Computed values

1. rhombohedral NaAsF₆ in #148: r2SCAN meta-GGA volume 12.2 Å³/atom
2. orthorhombic Ti₃HfSi₄ in #47, under 2.5 GPa pressure: DFT-LDA volume 14.3 Å³/atom
3. trigonal S in #152: rSCAN (remark: doubtful: it relaxed to a cell whose proportions differ from the given one's by over 8%) volume 26.7 Å³/atom [experiment: S (Fddd): volume = 25.76 Å³/atom (298 K, diffraction)]
4. InAlAsSb in Pmm2: PET-MAD-S 1.6 (machine-learned potential) volume 28.7 Å³/atom
5. ZnTe, -1% biaxial strain parallel to (001): SevenNet-0 (machine-learned potential) volume 29.3 Å³/atom [experiment: unstrained ZnTe (F-43m): volume = 28.22 Å³/atom (diffraction)]
6. trigonal PbCdTe₂ in #156: PET-OMat-S (machine-learned potential) volume 41.7 Å³/atom
7. hexagonal diamond Si in P63/mmc, +0.5% biaxial strain in the (10-10) plane: spline MEAM (force field) volume 20.2 Å³/atom [experiment: unstrained Si (Fd-3m): volume = 20.02 Å³/atom (298 K, diffraction)]
8. GdCoNi4 in Cmmm, +0.5% uniaxial strain along [100]: PET-OMat-S (machine-learned potential) volume 13.7 Å³/atom